ZrAl₂Si [I4/mmm, #139] | SevenNet-l3i5 (machine-learned potential) | polycrystalline shear modulus in the Voigt-Reuss-Hill approximation: 26.92 GPa | VRH Young's modulus: 74.48 GPa | elastic stiffness constant C11: 161.4 GPa | elastic stiffness constant C12: 157.6 GPa | elastic stiffness constant C13: 42.21 GPa | elastic stiffness constant C33: 172.3 GPa
CdMg₃S₂Te₂ [Pm, #6], +1.5% biaxial strain in the (001) plane | r2SCAN | maximum distance from Te to its first-shell neighbors: 2.810 Å | relative change in the (001) interplanar spacing: -1.118 %
Al2ZrTi [P4mm] | PET-OMAD-S (machine-learned potential) | minimum optical phonon frequency ω_min at the Γ point (imaginary modes negative): 129.2 cm-1
Be2SnGeAs4 [I-4], -1% biaxial strain in the (001) plane | mBEEF | volume per atom: 20.7 Å^3/atom
Cu₂HgSnTe₃Se [Cm, #8] | HSE06 | hole eff. mass (directional harmonic avg.): 0.137 m₀ | Cu₂HgSnTe₄–Cu₂HgSnSe₄ mixing energy (I-42m endmembers as reference): 7.731 meV atom⁻¹
BaSrCdSb2 [Cmc21] | MACE-MPA-0 (machine-learned potential) (remark: without LO-TO splitting) | maximum zone-center phonon frequency (no LO-TO splitting): 140 cm-1
SrCu₂O₃ [Pmmn, #59], -1.5% uniaxial strain along [001] | BEEF-vdW | volume per atom: 13.8 Å^3/atom
Cd2HgIn3Sb3S3 [Cm] | r2SCAN | average nearest-neighbor distance around Cd (CN = 4): 2.698 Å | average nearest-neighbor distance around Hg (CN = 4): 2.774 Å
AgPt₂Si [C2/m, #12] | MACE-MPA-0 (machine-learned potential) | polycrystalline shear modulus in the Voigt-Reuss-Hill approximation: 25.82 GPa | VRH Young's modulus: 71.75 GPa | Poisson's ratio (Voigt–Reuss–Hill average): 0.389 | longitudinal wave speed c_L in a polycrystal: 3.230 km s⁻¹ | polycrystalline transverse sound velocity: 1.375 km s⁻¹ | θ_D from elastic constants: 183.7 K
15R-ZnS, +2.4% uniaxial strain along [11-20] | PBEsol (remark: without LO-TO splitting) | maximum zone-center phonon frequency (no LO-TO splitting): 335 cm-1; vs expt.: unstrained ZnS (F-43m): highest zone-centre phonon 277.5 cm⁻¹ (16 K, Raman scattering)
MoGeSi [P-62m, #189] | PBEsol (remark: without LO-TO splitting) | maximum zone-center phonon frequency (no LO-TO splitting): 382 cm-1
Cd3ZnS2Te2 [R3m] | HSE06 | calculated band gap: 0.96 eV